Simulation summary

Crystal & Symmetry & Case & Functional & Remark & Result & measured \\
\hline
rhombohedral MgPb$_{2}$ZnTe$_{4}$ & R3m & - & MACE-MPA-0 (machine-learned potential) & without LO-TO splitting & top zone-centre optical mode 241 cm^-1 & - \\
orthorhombic TaAu$_{2}$ & Cmmm & - & SevenNet-0 (machine-learned potential) & - & volume 17.9 Å^3/atom & - \\
monoclinic C$_{12}$H$_{30}$I$_{4}$N$_{2}$ & C2/m & - & DFT (PBEsol) & without LO-TO splitting & top zone-centre optical mode 3081 cm^-1 & highest zone-centre phonon 3011 cm⁻¹ (ATR infrared) \\
monoclinic Ni$_{2}$AgCu$_{5}$ & C2/m & +2% equibiaxial strain in (010) & HISS & - & net spin moment 0.23 μB/atom & - \\
wurtzite HgTe & - & - & Stillinger-Weber (force field) & - & volume 33.7 Å^3/atom & HgTe (F-43m): volume 33.85 Å³/atom (diffraction) \\
Cd4SnSe5 & I4/mmm & +0.75% uniaxial strain along [110] & DFT (r2SCAN) & - & volume 23.9 Å^3/atom & - \\
Fe5Pt4Ni4 & I4/m & - & BEEF-vdW & - & N(E) within ~0.4 eV of E$_{F}$ 1.001 states/eV per atom; spin polarization around the Fermi energy -50.59 %; largest single-site spin moment (m$_{max}$) 2.827 μ_B & - \\
trigonal FeNi$_{2}$Co$_{9}$N$_{3}$ & P-3m1 & - & DFT (PBEsol) & - & N(E) within ~0.4 eV of E$_{F}$ 1.126 states/eV per atom; spin polarization around the Fermi energy -59.95 %; largest single-site spin moment (m$_{max}$) 3.008 μ_B & - \\
rhombohedral In$_{2}$Ga$_{3}$N$_{2}$Sb$_{3}$ & R3m & - & DFT (r2SCAN) & - & enthalpy of formation 0.15 eV per atom & - \\
Cr4SnS8 & F-43m & spins up-up-down-down & DFT (r2SCAN) & - & largest single-site spin moment (m$_{max}$) 2.907 μ_B; energy relative to the ferromagnetically initialized state 38.20 meV per Cr atom & - \\
orthorhombic PbSn$_{2}$ZnS$_{4}$ & Pmm2 & - & SevenNet-0 (machine-learned potential) & without LO-TO splitting & top zone-centre optical mode 278 cm^-1 & - \\
MgVF5 & C2/c & - & hybrid DFT (HSE06) & - & enthalpy of formation -3.44 eV per atom & - \\
orthorhombic CdSnS & Cmcm & under an applied pressure of 1 GPa & optB88-vdW & - & N(E) within ~0.2 eV of E$_{F}$ 0.247 states/eV per atom & - \\
monoclinic Ge$_{4}$SSe$_{2}$Te & P2/m & under an applied pressure of 6 GPa & vdW-DF3-opt1 & - & volume 20.6 Å^3/atom & - \\
orthorhombic Hf$_{4}$Co & Ibam & - & MACE-MPA-0 (machine-learned potential) & - & volume 19.8 Å^3/atom & - \\
monoclinic C$_{10}$F$_{8}$ & P2$_{1}$/c & - & DSH & - & calculated energy gap 5.97 eV & - \\